At the r2SCAN level, Sc2Ni2Te (P-6m2, no. 187) (same cell size and shape as Y2Ni2Te) shows a magnetic moment per atom of 0.16 μB per atom. At the PBEsol+SOC level, LiMnSb (P4/nmm, no. 129) (remark: not the ground state) shows a magnetic moment per atom of 1.28 μB per atom. At the r2SCAN level, Eu3Bi2 (P-3m1) shows a magnetic moment per atom of 4.20 μB per atom. At the MN12-SX level, ZrIrCoAl (F-43m, no. 216) shows a magnetic moment per atom of 0.25 μB per atom. At the HSE06 level, M'-type GdTaO4 (shear strain of +3% between the [010] and [100] directions) shows a magnetic moment per atom of 1.17 μB per atom. In experiments on unstrained GdTaO4 (C2/c), the saturation moment per atom is 1.147 μB (powder, saturating magnetisation at 2 K and 9 T). At the PBEsol+SOC level, Cr2MoFe (R-3m, no. 166) shows a magnetic moment per atom of 0.00 μB per atom. According to LDA, MnRh2Ga (Fm-3m, no. 225) (ε_[001] = +1.5%, uniaxial) has a magnetic moment per atom of 1.01 μB per atom. According to rSCAN, MnIn2 (P4/mmm, no. 123) has a magnetic moment per atom of 1.12 μB per atom. According to r2SCAN+SOC, MnFe3 (Pm-3m, no. 221) has a magnetic moment per atom of 3.04 μB per atom. According to PBEsol, MgTi2Au3 (P4/mmm, no. 123) has a magnetic moment per atom of 0.17 μB per atom. At the LDA level, FeRh2In (P4/mmm, no. 123) (at p = 3 GPa) shows a magnetic moment per atom of 1.03 μB per atom. At the PBEsol+SOC level, InCoF6 (R-3, no. 148) shows a magnetic moment per atom of 0.50 μB per atom. At the r2SCAN level, MnRh2Al3 (P4/mmm, no. 123) (biaxially strained by +2% in the (110) plane) shows a magnetic moment per atom of 0.46 μB per atom. According to PBEsol, CrMn2Ni (P4/mmm, no. 123) (ε_[100] = +0.75%, uniaxial) (remark: doubtful) has a magnetic moment per atom of 1.05 μB per atom. According to HISS, FeCo2In3Ga (C2/m, no. 12) has a magnetic moment per atom of 0.92 μB per atom. At the BLYP level, VO2(R) (at p = 2.5 GPa) shows a magnetic moment per atom of 0.33 μB per atom. According to r2SCAN, Ge2MnTe4 (C2/m) has a magnetic moment per atom of 0.53 μB per atom. According to r2SCAN, Ca4Fe (Pm-3m, no. 221) (same cell size and shape as Ca4Pt) has a magnetic moment per atom of 0.50 μB per atom. At the r2SCAN level, MnFe2Si (Fm-3m, no. 225) (shear strain of +2.4% between the [110] and [001] directions) shows a magnetic moment per atom of 0.75 μB per atom. In the lab, unstrained MnFe2Si (Fm-3m) shows a saturation moment per atom of 0.55 μB (polycrystal, 3 K, vibrating sample magnetometry). According to PBEsol+U, CuNiGe3O8 (Cm) has a magnetic moment per atom of 0.23 μB per atom. At the BLYP level, MnRhF6 (R-3, no. 148) (remark: not the ground state) shows a magnetic moment per atom of 0.50 μB per atom. According to PBEsol, Fe2Ni3Pt (P4/mmm, no. 123) has a magnetic moment per atom of 1.23 μB per atom. At the PBEsol+SOC level, CaLa2VO6 (R-3, no. 148) shows a magnetic moment per atom of 0.10 μB per atom. At the PBEsol level, CMn2 (P-3m1) shows a magnetic moment per atom of 1.15 μB per atom.